First-principles data

r²SCAN predicts that orthorhombic ZnAl5 (Cmmm) has a shear modulus of 44.3 GPa, a Young's modulus of 114 GPa, a Poisson ratio of 0.29, a density of 3.52 g/cm³, a hydrostatic bulk modulus of 90.9 GPa and a universal anisotropy index of 0.02.
r²SCAN gives hexagonal La3RuGa3Ge2 (P-62m) a shear modulus of 40.4 GPa, a Young's modulus of 103 GPa, a Poisson ratio of 0.27, a density of 7.17 g/cm³, a hydrostatic bulk modulus of 71.8 GPa and a universal anisotropy index of 1.1.
r²SCAN gives orthorhombic Sr6AgIn5 (Cmmm) a shear modulus of 16.8 GPa, a Young's modulus of 42.7 GPa, a Poisson ratio of 0.27, a density of 5.09 g/cm³, a hydrostatic bulk modulus of 30.8 GPa and a universal anisotropy index of 2.3.
r²SCAN predicts that orthorhombic calcium tin oxide has a shear modulus of 89.0 GPa, a Young's modulus of 227 GPa, a Poisson ratio of 0.27, a density of 5.55 g/cm³, a hydrostatic bulk modulus of 166 GPa and a universal anisotropy index of 0.05. Experiment gives CaSnO3 (Pnma) a shear modulus of 88 GPa (powder, ultrasonic interferometry), a density of 5.572 g/cm³ (perovskite type, X-ray cell volume) and a bulk modulus of 163 GPa (GdFeO3-type perovskite, isothermal, from high-pressure compression).
r²SCAN gives CrFe3Al2 (Cmmm) a shear modulus of 77.3 GPa, a Young's modulus of 195 GPa, a Poisson ratio of 0.26, a density of 6.25 g/cm³, a hydrostatic bulk modulus of 138 GPa and a universal anisotropy index of 1.0.
r²SCAN gives monoclinic Ba2CaCu3F14 (C2/c) a shear modulus of 31.7 GPa, a Young's modulus of 82.7 GPa, a Poisson ratio of 0.30, a density of 4.86 g/cm³, a hydrostatic bulk modulus of 70.1 GPa and a universal anisotropy index of 0.09.
r²SCAN predicts that hexagonal chromium arsenide (CrAs) (P63/mmc) has a shear modulus of 67.6 GPa, a Young's modulus of 166 GPa, a Poisson ratio of 0.23, a density of 6.31 g/cm³, a hydrostatic bulk modulus of 103 GPa and a universal anisotropy index of 0.57. Experimentally, CrAs (B31 (MnP type), Pnma) has a density of 6.81 g/cm³.
r2SCAN+rVV10 gives monoclinic HfTaSe4 (C2/m) a shear modulus of 28.5 GPa, a Young's modulus of 69.0 GPa, a Poisson ratio of 0.21, a density of 7.96 g/cm³, a hydrostatic bulk modulus of 33.2 GPa and a universal anisotropy index of 3.2.
r²SCAN gives trigonal erbium trihydride (ErH3) (P-3c1) a shear modulus of 62.6 GPa, a Young's modulus of 152 GPa, a Poisson ratio of 0.21, a density of 7.80 g/cm³, a hydrostatic bulk modulus of 87.7 GPa and a universal anisotropy index of 0.49. In the lab, ErH3 (hexagonal (hcp metal sublattice), P-3c1) shows a bulk modulus of 70 GPa (pressure derivative fixed at 4, equation of state fit). In the lab, ErH3 (hexagonal, P-3c1) shows a density of 7.6 g/cm³ (approximate).
r²SCAN predicts that orthorhombic ScCo5P3 (Pnma) has a shear modulus of 121 GPa, a Young's modulus of 305 GPa, a Poisson ratio of 0.26, a density of 6.95 g/cm³, a hydrostatic bulk modulus of 214 GPa and a universal anisotropy index of 0.04.
r²SCAN predicts that tetragonal BeCdSi2P4 (I-4) has a shear modulus of 55.7 GPa, a Young's modulus of 139 GPa, a Poisson ratio of 0.24, a density of 3.31 g/cm³, a hydrostatic bulk modulus of 90.1 GPa and a universal anisotropy index of 0.41.
r²SCAN gives trigonal VW4Mo (P-3m1) a shear modulus of 138 GPa, a Young's modulus of 358 GPa, a Poisson ratio of 0.30, a density of 15.8 g/cm³, a hydrostatic bulk modulus of 293 GPa and a universal anisotropy index of 0.12.
r2SCAN+rVV10 gives Na6MnTe4 (P63mc) a shear modulus of 8.5 GPa, a Young's modulus of 22.6 GPa, a Poisson ratio of 0.33, a density of 3.54 g/cm³, a hydrostatic bulk modulus of 21.8 GPa and a universal anisotropy index of 0.12.
r²SCAN predicts that tetragonal NiRhAs (P4/nmm) has a shear modulus of 71.3 GPa, a Young's modulus of 192 GPa, a Poisson ratio of 0.35, a density of 10 g/cm³, a hydrostatic bulk modulus of 205 GPa and a universal anisotropy index of 0.20. In experiments on it, the density is 10.19 g/cm³ (zaccariniite, Cu2Sb type, calculated from X-ray cell).
r2SCAN+rVV10 gives hexagonal potassium vanadium antimonide (KV3Sb5) (P6/mmm) a shear modulus of 14.2 GPa, a Young's modulus of 37.7 GPa, a Poisson ratio of 0.33, a density of 5.73 g/cm³, a hydrostatic bulk modulus of 28.7 GPa and a universal anisotropy index of 9.0.
r2SCAN+U gives monoclinic Mn4FeO8 (C2/m) a shear modulus of 54.5 GPa, a Young's modulus of 138 GPa, a Poisson ratio of 0.26, a density of 4.43 g/cm³, a hydrostatic bulk modulus of 82.6 GPa and a universal anisotropy index of 2.7.
r²SCAN predicts that orthorhombic TaVRhPt (Pmmm) has a shear modulus of 120 GPa, a Young's modulus of 309 GPa, a Poisson ratio of 0.28, a density of 14.7 g/cm³, a hydrostatic bulk modulus of 235 GPa and a universal anisotropy index of 0.89.
r²SCAN gives tetragonal Ba2Ga7Al (P-4m2) a shear modulus of 36.4 GPa, a Young's modulus of 89.5 GPa, a Poisson ratio of 0.23, a density of 5.86 g/cm³, a hydrostatic bulk modulus of 54.7 GPa and a universal anisotropy index of 0.17.
r²SCAN gives monoclinic La2Pt3Al9 (C2/c) a shear modulus of 74.1 GPa, a Young's modulus of 184 GPa, a Poisson ratio of 0.24, a density of 7.39 g/cm³, a hydrostatic bulk modulus of 116 GPa and a universal anisotropy index of 0.14.
r2SCAN+rVV10 predicts that C28H28CuN14 (P-1) has a shear modulus of 6.6 GPa, a Young's modulus of 17.4 GPa, a Poisson ratio of 0.32, a density of 1.57 g/cm³, a hydrostatic bulk modulus of 15.6 GPa and a universal anisotropy index of 2.9.
r²SCAN gives tetragonal UFe4Al8 (I4/mmm) a shear modulus of 86.1 GPa, a Young's modulus of 208 GPa, a Poisson ratio of 0.21, a density of 5.88 g/cm³, a hydrostatic bulk modulus of 117 GPa and a universal anisotropy index of 0.36. Measurements on UFe4Al8 (I4/mmm) find a density of 5.85 g/cm³ (ThMn12 type).
r²SCAN predicts that rhombohedral Zr4IrCu3 (R-3m) has a shear modulus of 38.4 GPa, a Young's modulus of 106 GPa, a Poisson ratio of 0.37, a density of 8.89 g/cm³, a hydrostatic bulk modulus of 140 GPa and a universal anisotropy index of 0.54.
r²SCAN gives Sr2AgZn (P21/m) a shear modulus of 11.4 GPa, a Young's modulus of 30.0 GPa, a Poisson ratio of 0.32, a density of 4.57 g/cm³, a hydrostatic bulk modulus of 27.3 GPa and a universal anisotropy index of 0.50.
r²SCAN gives tetragonal Y2AgAu3Al4 (P-4m2) a shear modulus of 40.0 GPa, a Young's modulus of 107 GPa, a Poisson ratio of 0.34, a density of 8.39 g/cm³, a hydrostatic bulk modulus of 108 GPa and a universal anisotropy index of 0.22.